Computed values

Calculations on KCdCO3F (P-6m2) with DFT (PBE) yield a ρ of 3.755 g/cm^3, a mean nearest-neighbour distance of 1.778 Å, a unit-cell parameter a of 5.123 Å, a c of 4.485 Å and an average Cd-site bond length (2 nearest neighbors) of 2.243 Å. As measured, KCdCO3F (P-6m2) has a = 5.129, c = 4.428 Å (hexagonal KCaCO3F-type, 300 K, powder XRD). Calculations on HfZr3Se8 (R-3m) with DFT (PBEsol) yield a ρ of 7.087 g/cm^3, a mean nearest-neighbour distance of 2.666 Å, a unit-cell parameter a of 4.952 Å, a c of 35.87 Å and an average Se-site bond length (4 nearest neighbors) of 2.825 Å. Calculations on TiTaHf2O8 (P-4m2) with DFT (PBE) yield a ρ of 9.067 g/cm^3, a mean nearest-neighbour distance of 2.032 Å, a unit-cell parameter a of 3.555 Å, a c of 10.34 Å and an average Ta-site bond length (4 nearest neighbors) of 2.012 Å. Calculations on Sc3BTl (Pm-3m) with DFT (PBE) yield a ρ of 5.631 g/cm^3, a mean nearest-neighbour distance of 2.540 Å, a unit-cell parameter a of 4.691 Å and an average Tl-site bond length (12 nearest neighbors) of 3.317 Å. In experiments on it, a = 4.52 Å (antiperovskite).